{"formula": "V2C", "sg": "Pbcn", "xc": "LDA", "speed of sound for longitudinal waves [km s⁻¹]": 8.64, "shear wave velocity [km s⁻¹]": 4.67, "θ_Debye [K]": 711, "experiment": "V2C (phase not stated): Debye temperature 490 K (calorimetric, low-temperature specific heat)"}
{"formula": "xenotime TmPO4", "xc": "optB88-vdW", "remark": "without LO-TO splitting", "highest phonon wavenumber at q = 0 (without LO–TO splitting) [1/cm]": 1029, "experiment": "highest zone-centre phonon 1061 cm⁻¹ (295 K, micro-Raman)"}
{"formula": "CdGdCsSe3", "sg": "Cmcm, orthorhombic", "xc": "LAK", "remark": "in its own antiferromagnetic order", "net magnetization [μ_B/atom]": 0.0}
{"formula": "orthorhombic ZnGeN2", "sg": "Pna21, orthorhombic", "xc": "r2SCAN", "cohesive energy (E_c) [eV atom⁻¹]": 4.04}
{"formula": "jeppeite (Ti6K2O13)", "case": "based on the r2SCAN crystal structure", "xc": "B3LYP", "computed band gap [eV]": 4.8, "experiment": "band gap 3.5 eV (powder)"}
{"formula": "Li2SO4·H2O", "sg": "P21, monoclinic", "xc": "r²SCAN+D4", "ε_s": 6, "experiment": "static permittivity 6.5 (298 K, component 33)"}
{"formula": "CaZn2N2", "sg": "P-3m1", "xc": "HSE06", "unit cell dimension a [Å]": 3.448, "unit cell dimension c [Å]": 5.987, "experiment": "a = 3.464, c = 6.01 Å (powder X-ray diffraction)"}
{"formula": "wolframite-type WMgO4", "sg": "P2/c, monoclinic", "xc": "HSE06+D3", "average volume per atom [Å3/atom]": 11, "experiment": "volume 10.98 Å³/atom (diffraction)"}
{"formula": "rutile NiF2", "sg": "P42/mnm, tetragonal", "xc": "r2SCAN", "G (polycrystalline average) [GPa]": 45.6, "isotropic modulus of elasticity E [GPa]": 122, "isotropic Poisson's ratio": 0.342, "elastic constant C11 [GPa]": 153, "elastic constant C13 [GPa]": 98.3, "elastic constant C33 [GPa]": 230, "experiment": "shear modulus 45.9 GPa (rutile, 300 K, Hill average from single-crystal elastic constants, ultrasonic pulse), Poisson's ratio 0.331 (rutile, 300 K, Hill average from single-crystal elastic constants, ultrasonic pulse), C11 145 GPa (300 K, ultrasonic pulse superposition), C13 90.9 GPa (300 K, ultrasonic pulse superposition), C33 220.8 GPa (300 K, ultrasonic pulse superposition)"}
{"formula": "β-AlCo", "xc": "revTPSS", "G (polycrystalline average) [GPa]": 136, "isotropic modulus of elasticity E [GPa]": 333, "isotropic Poisson's ratio": 0.221, "elastic constant C11 [GPa]": 340, "elastic constant C12 [GPa]": 129, "elastic constant C13 [GPa]": 129, "experiment": "Young's modulus 300 GPa"}
{"formula": "GdNO5H2", "sg": "P21, monoclinic", "xc": "r²SCAN+D4", "computed smallest direct gap [eV]": 4.15}
{"formula": "Nd2Te3", "sg": "Pnma", "xc": "HSE06", "remark": "4f levels left out", "computed smallest direct gap [eV]": 0.40, "experiment": "Nd2Te3 (Th3P4 type, I-43d): band gap 0.6 eV"}
{"formula": "α-Li3N", "xc": "BLYP", "unit cell dimension a [Å]": 3.642, "unit cell dimension c [Å]": 3.871, "experiment": "a = 3.648, c = 3.875 Å (α)"}
{"formula": "chalcopyrite ZnSiP2", "xc": "BEEF-vdW", "computed smallest direct gap [eV]": 1.57, "experiment": "smallest direct gap 2.96 eV (298 K)"}
{"formula": "rutile RuO2", "xc": "RPBE", "average volume per atom [Å3/atom]": 11, "experiment": "volume 10.46 Å³/atom (diffraction)"}
{"formula": "cubic GeTe", "sg": "Fm-3m, cubic", "xc": "BLYP", "remark": "of the electrons alone, at long wavelengths", "index of refraction (n)": 7.38, "n_max − n_min": 0.000, "experiment": "GeTe (R3m): refractive index 6"}
{"formula": "wurtzite MgTe", "sg": "P63mc, hexagonal", "xc": "revPBE+D3", "ΔE_f [eV atom⁻¹]": -0.8, "experiment": "formation enthalpy -208 kJ/mol (powder, tabulated experimental enthalpy)"}
{"formula": "OsTe2", "sg": "Pa-3", "xc": "r²SCAN+rVV10, corrected for spin-orbit coupling", "ΔE_f [eV atom⁻¹]": -0.1}
{"formula": "Th2Cu3K3S7", "sg": "Cmcm, orthorhombic", "xc": "BLYP", "ΔE_f [eV atom⁻¹]": -1.4}
{"formula": "B6P", "sg": "R-3m", "xc": "BLYP", "ΔE_f [eV atom⁻¹]": -0.3, "experiment": "formation enthalpy -129.7 kJ/mol (298 K, from white phosphorus; uncertainty up to 25 kcal/mol; assumed Debye temperature used, vapour equilibrium)"}
{"formula": "Tl6SeI4", "sg": "P4/mnc", "case": "on the r2SCAN+rVV10 structure", "xc": "an optimally tuned hybrid with spin-orbit coupling", "computed band gap [eV]": 1.9, "experiment": "band gap 1.86 eV"}
{"formula": "sulvanite NbCu3Se4", "sg": "P-43m, cubic", "xc": "vdW-DF2", "ΔE_f [eV atom⁻¹]": -0.5}
{"formula": "1T-NiTe2", "sg": "P-3m1", "xc": "vdW-DF2", "spin moment at the Ni site [μB]": 0.00}
{"formula": "Cu6Sn5", "sg": "C2/c", "xc": "rVV10", "elastic constant C33 [GPa]": 116, "elastic constant C44 [GPa]": 26.3, "elastic constant C66 [GPa]": 32.1}
{"formula": "PbFeO4B", "sg": "Pnma, orthorhombic", "xc": "optB88-vdW", "unit cell dimension a [Å]": 6.591, "cell parameter along the b axis [Å]": 5.952, "unit cell dimension c [Å]": 8.819, "experiment": "a = 7.009, b = 5.941, c = 8.334 Å (293 K, diffraction, on the paper's own axes)"}
{"formula": "Laves phase CsBi2", "sg": "Fd-3m", "xc": "HSE06+D3", "unit cell dimension a [Å]": 9.501, "experiment": "a = 9.76 Å (C15 Cu2Mg type)"}
{"formula": "FeO", "sg": "Fm-3m, cubic", "xc": "PBEsol", "spin moment at the Fe site [μB]": 3.22, "experiment": "ordered moment 4.03 μB (for Fe, for the composition Fe₀.₉₉O, at 8 K, by neutron diffraction, on a powder)"}
{"formula": "LaAuSb2", "sg": "P4/nmm", "xc": "BLYP", "ΔE_f [eV atom⁻¹]": -0.7}
{"formula": "NiLa", "sg": "Cmcm, orthorhombic", "xc": "PET-OMat (a learned potential that was trained on PBE), at its own relaxed structure and not DFT's", "ΔE_f [eV atom⁻¹]": -0.3, "experiment": "formation enthalpy -49.6 kJ/mol (CrB type)"}
{"formula": "2H-SnS2", "sg": "P-3m1", "case": "on the r2SCAN+rVV10 structure", "xc": "QSGW with the vertex", "computed smallest direct gap [eV]": 3.10, "experiment": "smallest direct gap 2.88 eV (CdI2 type, single crystal, forbidden direct transitions, optical absorption)"}
{"formula": "orthorhombic alpha-CuSCN", "xc": "vdW-DF2", "computed band gap [eV]": 2.0, "experiment": "CuSCN (phase not stated): band gap 3.4 eV"}
{"formula": "BiO4I", "sg": "Pca21, orthorhombic", "case": "based on the r²SCAN-rVV10 crystal structure", "xc": "mBJ", "computed band gap [eV]": 3.4, "experiment": "optical gap 3.17 eV (powder, indirect, hydrothermal 72 h, 52 nm crystallites, diffuse reflectance Tauc plot)"}